First-principles data

According to PBEsol, BiLiPb (P4/nmm, #129) has a ρ of 8.902 g/cc, a mean NN distance of 2.992 Å, a lattice constant a of 4.741 Å, a unit-cell parameter c of 7.024 Å and an avg. NN distance at the Bi site (9 neighbors) of 3.152 Å.

At the LDA level, CsCl-type potassium hydride (-2.4% biaxial strain in the (001) plane) shows an ε<sub>s</sub> of 9.

At the r2SCAN level, AgAuLi<sub>2</sub>S<sub>2</sub> (C2/m, #12) shows a maximum phonon frequency at Γ (simulation cell) of 412.0 1/cm and a mixing energy relative to LiAgS and LiAuS in the Cmme structure of -13.62 meV/atom.

At the PBEsol level, TiZnZr (P4/nmm, #129) shows a ρ(300 K) of 66 micro-ohm cm.

At the r2SCAN+D3(BJ) level, wurtzite ZnO (P63mc) (-0.5% uniaxial strain along [1-100]) shows an average volume per atom of 12 A^3/atom. When unstrained ZnO (P63mc) is measured, the volume is 11.90 Å³/atom (293 K, diffraction).

According to PBEsol, NiP<sub>2</sub>Ta (P6<sub>3</sub>/mmc, #194) (remark: without LO-TO splitting) has a highest phonon wavenumber at q = 0 (without LO–TO splitting) of 368 1/cm.

According to PBEsol, Cu6AlGa (P-6m2) has a bulk modulus of 153 GPa.

At the HSE06 level, Ba<sub>2</sub>LaO<sub>6</sub>Ru (P-1, #2) (+0.5% biaxial strain in the (100) plane) (remark: not the ground state) shows a lowest zone-center optical phonon frequency (negative if imaginary) of 50.44 1/cm.

According to PBEsol, GeNa<sub>2</sub>PbSeTe<sub>3</sub> (Cm, #8) has a formation enthalpy of -0.5 eV/atom.

According to PET-MAD-S 1.6 (machine-learned potential), Ag<sub>2</sub>MgSe<sub>4</sub>Si (I-42m, #121) (+1.5% uniaxial strain along [001]) (remark: without LO-TO splitting) has a highest phonon wavenumber at q = 0 (without LO–TO splitting) of 411 1/cm.

According to PBEsol+DMFT, Ba<sub>2</sub>Mn<sub>2</sub>O<sub>8</sub>Sr (R-3m, #166) (+1.5% biaxial strain in the (0001) plane) has a max. long-lived d moment (PM state) of 1.814 μB and a largest instantaneous d-shell moment m<sub>inst</sub> of 2.297 μB.

According to HSE06, ordered Mg<sub>0.5</sub>Hg<sub>0.5</sub>Te (Pmn2<sub>1</sub>, #31) (remark: without LO-TO splitting) has a highest phonon wavenumber at q = 0 (without LO–TO splitting) of 231 1/cm.

According to PET-OMAD-S (machine-learned potential), ordered InAs<sub>0.25</sub>Sb<sub>0.75</sub> (R3m, #160) (on the lattice of In4PSb3) (remark: without LO-TO splitting) has a highest phonon wavenumber at q = 0 (without LO–TO splitting) of 209 1/cm.

At the PBEsol level, LaO<sub>4</sub>Sr (Cm, #8) shows a formation enthalpy of -2.4 eV/atom.

According to PBEsol, LuInTe2 (R3m) has a lowest zone-center optical phonon frequency (negative if imaginary) of 52.52 1/cm.

At the PBEsol level, GaPW<sub>2</sub> (P4mm, #99) (on the lattice of W2SiP) (remark: without LO-TO splitting) shows a highest phonon wavenumber at q = 0 (without LO–TO splitting) of 322 1/cm.

According to PBEsol, lanthanum niobate (P2/c, #13) has an ε<sub>s</sub> of 18. Experiment gives LaNbO4 (C2/c) a static permittivity of 20 (ceramic, microwave frequency).

According to optB88-vdW, ordered W<sub>1.5</sub>Mo<sub>0.5</sub>Ru (Cmmm, #65) (remark: doubtful: it includes the strain energy of another functional's geometry) has a formation enthalpy of 0.2 eV/atom.

At the PET-OMat-S (machine-learned potential) level, TiSn3S6Se2 (C2/m) shows a formation enthalpy of -0.5 eV/atom.

At the MACE-MPA-0 (machine-learned potential) level, GaNi<sub>4</sub>Sc (Cmmm, #65) shows a Hill-averaged shear modulus G<sub>H</sub> of 66.56 GPa, a Hill Young's modulus E<sub>H</sub> of 173.5 GPa, a Poisson's ratio ν<sub>H</sub> in the Hill approximation of 0.303, an isotropic aggregate V<sub>P</sub> of 5.703 km s⁻¹, a polycrystalline transverse sound velocity of 3.032 km s⁻¹ and a θ<sub>D</sub> from the mean sound velocity of 425.1 K.

According to r2SCAN, CuGaSn (F-43m) has a DOS within ~0.2 eV of E<sub>F</sub> of 0.333 states/eV per atom, an average electron speed at the Fermi level of 11.87 10⁵ m/s, an orientationally averaged unscreened plasma frequency of 8.174 eV and a ⟨ρλ⟩ (orientational average) of 9.272 10⁻¹⁶ Ω m².

According to r2SCAN+D3(BJ)-ATM, Rh<sub>4</sub>S<sub>3</sub>Sc<sub>4</sub>Te (P-43m, #215) has a formation enthalpy of -1.2 eV/atom.

According to r2SCAN, AuCu5 (P-62m) has a DOS within ~0.2 eV of E<sub>F</sub> of 0.311 states/eV per atom, an orientationally averaged unscreened plasma frequency of 8.113 eV, an unscreened plasma energy in the basal plane of 8.138 eV, a Drude plasma frequency for light polarized along c of 8.062 eV, a ⟨ρλ⟩ (orientational average) of 7.723 10⁻¹⁶ Ω m² and a (ρλ)_ab of 7.497 10⁻¹⁶ Ω m².

At the r2SCAN level, AsMg<sub>2</sub>PSb<sub>2</sub>Si<sub>2</sub> (C2, #5) (remark: doubtful) shows a relative permittivity ε<sub>r</sub> (electronic contribution, averaged over directions) of 9.852 and a polarization-averaged long-wavelength refractive index of 3.139.